First-principles data

| compound | symmetry | system | method | remark | result | measured |
|---|---|---|---|---|---|---|
| TaMoSe4 | Cm, #8 | (100) plane strained biaxially by -2% | optB88-vdW | - | density of electronic states g(E) within roughly 0.2 eV on either side of the Fermi level 0.571 states/eV per atom | - |
| ZrMoN2 | R-3m, #166 | - | GGA-PBEsol | - | ρ_calc 8.318 g/cm³; average distance from each atom to its closest neighbor 2.200 Å; length of lattice vector a 3.161 Å; lattice parameter c 14.90 Å; ⟨d⟩ from the Mo site to its 6 NNs 2.194 Å | - |
| ScInGaBN4 | P2/m, #10 | - | GGA-PBE | - | computed E_g (direct) 1.713 eV | - |
| Zn5Hg2SeTe6 | Imm2 | - | Stillinger-Weber (force field) | - | bulk modulus B 53 GPa | - |
| Ba2ZrSnO6 | P4/mmm | +3% biaxial strain in the (100) plane | GGA-PBEsol | without LO-TO splitting | ω_max(Γ) 624 1/cm | - |
| Ce | Fm-3m | started as C2/m | SCAN | doubtful: it includes the strain energy of another functional's geometry | total energy with respect to the face-centered cubic phase 4.41 meV atom⁻¹ | - |
| La2ScO2 | I4/mmm | - | r2SCAN meta-GGA | doubtful: a missing or small moment may come from starting with too little spin, or none | mean atomic volume 27.7 Å³/atom | - |
| TiPtGe | F-43m | on the lattice of HfPtGe | GGA-PBEsol | - | low-frequency dielectric constant 27.6 | - |
| Sb3AsSe3 | R3m | -2.4% uniaxial strain along [1-100] | r2SCAN+rVV10 | - | mean atomic volume 30.9 Å³/atom | - |
| B2NP | P-6m2, #187 | - | PET-OMAD-S+D3(BJ) (machine-learned potential) | without LO-TO splitting | ω_max(Γ) 1356 1/cm | - |
| GaAlSb2 | Cm | - | PET-MAD-S 1.6 (machine-learned potential) | - | Hill-averaged shear modulus G_H 29.28 GPa; E_VRH 73.62 GPa; Hill-averaged Poisson ratio 0.257; empirical Vickers hardness estimate 4.421 GPa; longitudinal sound velocity v_l (polycrystalline) 4.306 km s⁻¹; v_t (polycrystal) 2.461 km s⁻¹ | Al0.5Ga0.5Sb (alloy, F-43m): Knoop hardness 335 kgf/mm² (polycrystal) |
| ZrSiO4 | F-43m, #216 | - | r2SCAN meta-GGA | - | CBM effective mass 0.67 m0 | - |
| FePt2Ni | Pmmm | - | SevenNet-l3i5 (machine-learned potential) | - | lowest optical-branch frequency at the BZ center (negative for an imaginary mode) 62.66 1/cm | - |
| TiSn2S6 | - | 2D form | r2SCAN+rVV10 | - | ionization potential 6.69 eV | - |
| thiospinel NiCo2S4 | - | uniaxial strain ∥ [110]: +1.6%, transverse dimensions constant | GGA-PBE | - | density of electronic states g(E) within roughly 0.4 eV on either side of the Fermi level 0.553 states/eV per atom | - |
| NbMn | R-3m, #166 | under +4.5% shear between [1-100] and [0001] | GGA-PBE | - | average distance from each atom to its closest neighbor 2.560 Å; min. Mn–1NN distance 2.560 Å; d_max from Mn to its first coordination shell 2.646 Å | - |
| NbWTe4 | Pmn2_1, #31 | (100) plane strained biaxially by +1.2% | PBE+D3(BJ) | - | mean atomic volume 25.3 Å³/atom | - |
| In3N2Sb | Imm2, #44 | - | MACE-MPA-0 (machine-learned potential) | - | mean atomic volume 20.6 Å³/atom | - |
| rock-salt TaC | - | - | r2SCAN meta-GGA | - | density of electronic states g(E) within roughly 0.2 eV on either side of the Fermi level 0.306 states/eV per atom; average Fermi velocity 9.928 10⁵ m/s | - |
| ZrNb7N8 | C2/m | - | GGA-PBE | - | density of electronic states g(E) within roughly 0.4 eV on either side of the Fermi level 0.378 states/eV per atom | - |
| TaTi2VSi4 | Pmmm, #47 | constrained to the ZrTi2VSi4 lattice | WC | doubtful: the average over energy may be far from the value at the Fermi level itself, and can even change the other way | density of electronic states g(E) within roughly 0.2 eV on either side of the Fermi level 0.618 states/eV per atom | - |
| Zr18FeCo4Si4 | Pm | - | GGA-PBE | - | net magnetization 0.04 Bohr magnetons per atom | - |
| FePtPdNi | Pmmm, #47 | - | MS2 | - | net magnetization 1.25 Bohr magnetons per atom | - |
| MgLa2O4 | I4/mmm, #139 | uniaxial strain ∥ [110]: +2.4%, transverse dimensions constant | GGA-PBE | - | average distance from each atom to its closest neighbor 2.156 Å; min. La–1NN distance 2.312 Å; d_max from La to its first coordination shell 2.891 Å | - |
| CdCl2-type MgCl2 | - | - | PBE+D3(BJ) | - | length of lattice vector a 3.617 Å; lattice parameter c 17.57 Å; ρ_calc 2.382 g/cm³; average distance from each atom to its closest neighbor 2.501 Å; minimum pair distance r_min around Mg sites 2.501 Å | a = 3.632, c = 17.795 Å (chloromagnesite, 298 K, X-ray diffraction), density 2.325 g/cm³ (hexagonal, observed) |
| NbReSn2S8 | Pmm2, #25 | - | PBE+D3(BJ) | - | density of electronic states g(E) within roughly 0.4 eV on either side of the Fermi level 0.345 states/eV per atom | - |
| Fe3TeO6 | R3, #146 | uniaxial strain ∥ [0001]: +1.5%, transverse dimensions constant | SevenNet-0 (machine-learned potential) | - | E_strain 0.975 meV atom⁻¹; applied uniaxial stress (σ > 0 for tension) 1.787 GPa | - |
| Zn2STe | P-4m2, #115 | - | GGA-PBE | - | mean atomic volume 24.6 Å³/atom | - |
| orthorhombic BaTiO3 | - | (010) plane strained biaxially by +2% | GGA-PBEsol | without LO-TO splitting | ω_max(Γ) 542 1/cm | unstrained BaTiO3 (Amm2): highest zone-centre phonon 532 cm⁻¹ (Raman scattering) |
| Al3P2As | Imm2, #44 | (001) plane strained biaxially by +0.8% | DFT-LDA | - | E_strain 0.956 meV atom⁻¹; half-trace of the in-plane stress tensor (compression negative) 0.957 GPa | - |
| Ba3In2O3Se3 | Imm2, #44 | - | r2SCAN meta-GGA | - | hole effective mass (harmonic mean over directions) 0.648 m0 | - |
| FeCoB2 | Pmc21 | - | GGA-PBEsol | - | density of electronic states g(E) within roughly 0.2 eV on either side of the Fermi level 0.573 states/eV per atom; spin polarisation near the Fermi level -65.06 %; max. atomic spin moment m_s 0.994 μB | - |